First-principles data

CdZn4S2Se3 (space group Imm2) (-3% biaxial strain in the (100) plane) was studied in PET-OMat-S (machine-learned potential), where its atomic volume equals 23 Å^3/atom.
Within HSE06@PBE, cubic Mg2Si (dimagnesium silicide) (space group Fm-3m, #225) (+2.4% [111] uniaxial strain) is found to have a calculated minimum direct band gap of 2.300 eV. Experiment gives unstrained Mg2Si (antifluorite, Fm-3m) a smallest direct gap of 2.27 eV (E0 transition at k = 0, tentative assignment, electroreflectance).
Within PET-OMat-S (machine-learned potential), tetragonal Co5Mn4 (space group I4/mmm, #139) is found to have an atomic volume of 12 Å^3/atom.
rhombohedral ZnCuNiY (space group R3m, #160) was studied in SOGGA11, where its electronic density of states near the Fermi level (within about 0.2 eV) equals 0.612 states/eV per atom and its mean carrier speed at the Fermi energy equals 4.956 10⁵ m/s.
Within MACE-MPA-0 (machine-learned potential), rhombohedral FeCo (space group R-3m, #166) is found to have an atomic volume of 12 Å^3/atom. Experimentally, FeCo (Pm-3m) has a volume of 11.66 Å³/atom (diffraction).
Within DFT (PBEsol), cubic AgLaKFrCl6 (space group F-43m, #216) is found to have a calculated minimum direct band gap of 3.640 eV.
monoclinic SiO2 (silicon dioxide) (space group Cc, #9) ((001)-plane biaxial strain: +0.75%) was studied in SCAN+rVV10, where its electron band mass equals 0.57 m0. As measured, SiO2 (amorphous) has an electron mass of 0.5 m_e (film, tunnelling effective mass, thermally grown thin oxide, Fowler-Nordheim tunnelling).
Within MS-PBEl, zinc-blende manganese(II) telluride ((111)-plane biaxial strain: +1.5%) is found to have a net spin moment of 2.5 μ_B/atom.
trigonal Zn4CdMgTe6 (space group P3m1, #156) was studied in HSE06 hybrid DFT, where its crystal density equals 5.237 g cm⁻³, its average distance from each atom to its closest neighbor equals 2.687 Å, its unit-cell edge length a equals 4.413 Å, its cell parameter along the c axis equals 21.88 Å and its avg. NN distance at the Cd site (4 neighbors) equals 2.796 Å.
tetragonal Ga2Cu3Sb (space group P4/mmm, #123) was studied in RPA@r2SCAN, where its ΔEf equals 0.1 eV/atom.
Within DFT-LDA, stannite Cu2CdSiTe4 (space group I-42m) (-3% biaxial strain in the (100) plane) is found to have a calculated energy band gap of 0.3 eV.
monoclinic BiCaF6 (space group C2/m, #12) was studied in r2SCAN+D3(BJ), where its electronic density of states near the Fermi level (within about 0.2 eV) equals 0.568 states/eV per atom.
Within r2SCAN meta-GGA, trigonal NbTaSi3C5 (space group P3m1, #156) is found to have an atomic volume of 12 Å^3/atom.
Within MACE-MPA-0 (machine-learned potential), monoclinic CsO2I (space group C2/c, #15) is found to have a K0 of 16 GPa.
Within DFT (PBEsol), rhombohedral Al2Ga2B3As7 (space group R3m, #160) is found to have an atomic volume of 19 Å^3/atom.
Within MACE-MPA-0 (machine-learned potential), zircon-type ytterbium orthoarsenate is found to have an atomic volume of 14 Å^3/atom. As measured, YbAsO4 (I41/amd) has a volume of 12.64 Å³/atom (293 K, diffraction).